DFT results

formula & symmetry & system & method & remark & result & measured \\
\hline
Cd2Zn3S4Se & Imm2 & - & r²SCAN & - & lowest Γ-point phonon frequency excluding acoustic modes (imaginary reported as negative) 42.04 1/cm; isotropic average of the lattice thermal conductivity tensor at room temperature 8.271 W/m·K; average κ$_{L}$ at room temperature (isotopically pure) 8.584 W/m·K & - \\
HfVP & P-62m & - & GGA-PBEsol & without LO-TO splitting & highest-frequency Γ mode without LO–TO splitting 427 1/cm & - \\
zincblende BeSe & F-43m & +1.12% shear strain between [001] and [110] & r²SCAN & - & average nearest-neighbour interatomic distance 2.231 Å; distance from selenium to the closest atom in its first coordination shell 2.231 Å; first-shell Se bond distance (max.) 2.244 Å & - \\
CAsO3 & R-3m & - & LDA & - & effective mass of electrons 0.30 m0 & - \\
NiPdZn5 & P4/mmm & - & MACE-MPA-0 (machine-learned potential) & doubtful: it relaxed to a cell whose proportions differ from the given one's by over 8%; without LO-TO splitting & highest-frequency Γ mode without LO–TO splitting 233 1/cm & - \\
BeCuAlSe$_{3}$ & Cm & - & GGA-PBEsol & - & B$_{0}$ 74 GPa & - \\
SiGe & P-4m2 & - & r²SCAN & - & lattice parameter a 3.926 Å; unit cell dimension c 11.07 Å; mass per unit volume 3.920 g/cm³; average nearest-neighbour interatomic distance 2.389 Å; distance from germanium to the closest atom in its first coordination shell 2.401 Å; first-shell Ge bond distance (max.) 2.435 Å & - \\
LaYOs2Ge2Si4 & Amm2 & - & HSE06 & - & heat of formation -0.6 eV per atom & - \\
InCu$_{2}$Ga$_{3}$O$_{6}$ & C2/m & - & LDA & doubtful: the cell and its end members may not have kept one structure & enthalpy of mixing ΔH$_{mix}$ from the R-3m end members CuGaO$_{2}$ and InGaO$_{2}$ 85.78 meV/atom & - \\
RbSiH2 & C2 & -1% biaxial strain in the (100) plane & r²SCAN & - & first-shell Si bond distance (max.) 1.542 Å; strain component in the direction normal to (100) 0.863 % & - \\
HfAu2Zn & P4/mmm & - & OFR2 & - & heat of formation -0.4 eV per atom & - \\
SrIn$_{2}$Ag$_{3}$ & P6/mmm & - & HSEsol & - & calculated band gap E$_{g}$ 0.0 eV & - \\
Cs$_{4}$AuCuAs$_{2}$ & C2/m & +1.5% uniaxial strain along [100] & r²SCAN & - & strain energy 0.432 meV/atom; uniaxial stress (tension positive) 0.254 GPa & - \\
KBiO$_{2}$ & C2/c & - & HSE06 & - & calculated band gap E$_{g}$ 2.7 eV & - \\
ordered Ga$_{0.2}$Al$_{0.8}$N & I-4 & - & PET-MAD-S 1.6 (machine-learned potential) & - & average volume per atom 11 Å3/atom & - \\
AlGaSnI$_{6}$ & R3 & +0.5% uniaxial strain along [1-100] & HSE06+D3(BJ) & - & average volume per atom 38 Å3/atom & - \\
27R-SiC & R3m & +2% uniaxial strain along [0001] & GGA-PBEsol & - & lowest Γ-point phonon frequency excluding acoustic modes (imaginary reported as negative) 97.43 1/cm; average electronic part of the relative permittivity 7.251; directionally averaged long-wavelength refractive index 2.693; linear birefringence (e-ray index minus o-ray index) 0.086 & unstrained SiC (4H, P63mc): refractive index 2.698 (at 498 nm); unstrained SiC (6-layer polytype, P63mc): size of the birefringence 0.043 (at 589 nm, Thibault's sodium-light value); unstrained SiC (phase not stated): electronic permittivity 6.7 (table mostly at 300 K) \\
Zr$_{4}$V$_{4}$Al$_{3}$Ga & Amm2 & - & PET-OMAD-S (machine-learned potential) & - & average volume per atom 17 Å3/atom & - \\
Mg$_{6}$S$_{2}$Te$_{3}$Se & P1 & - & HISS & - & average volume per atom 28 Å3/atom & - \\
MgBeSe2 & Cm & - & GGA-PBEsol & - & lowest Γ-point phonon frequency excluding acoustic modes (imaginary reported as negative) 55.26 1/cm & - \\
Mg$_{2}$Ga$_{2}$Se$_{3}$Te$_{2}$ & P-3m1 & - & PET-OMAD-S+D3(BJ) (machine-learned potential) & - & B$_{0}$ 46 GPa & - \\
ZrRuRhGa & F-43m & - & HSE06 & - & near-Fermi-level density of states (DOS, window half-width ≈ 0.2 eV) 0.039 states/eV per atom; isotropic shear modulus μ (Hill approximation) 113.0 GPa; Young's modulus (Voigt–Reuss–Hill average) 287.8 GPa; C11 361.7 GPa; C12 137.3 GPa; C44 113.5 GPa & - \\
MgTaI$_{4}$ & R-3m & - & r2SCAN+D3(BJ) & doubtful: a missing or small moment may come from starting with too little spin, or none & calculated band gap E$_{g}$ 0.0 eV & - \\
Cu$_{2}$InAlS$_{4}$ & I-42m & on the lattice of Cu2GaAlS4 & r²SCAN & without LO-TO splitting & highest-frequency Γ mode without LO–TO splitting 501 1/cm & - \\